Q: What does r2SCAN+rVV10 give for SnMg3SrN4 [Cm] (+2.25% biaxial strain in the (001) plane)?
A: The calculated E_g is 1.4 eV.

Task: estimate the r2SCAN+rVV10 result for AgNaF6 [R-3].
Answer: calculated E_g 2.0 eV

Q: What does HSE06+D3(BJ) give for vanadium oxymonochloride [Pmmn]?
A: The calculated E_g is 2.4 eV.
In the lab, it shows a band gap of 2.0 eV (orthorhombic layered oxyhalide (FeOCl type), optical absorption).

Q: What does HSEsol give for AuNi4Yb [F-43m]?
A: The calculated E_g is 0.0 eV.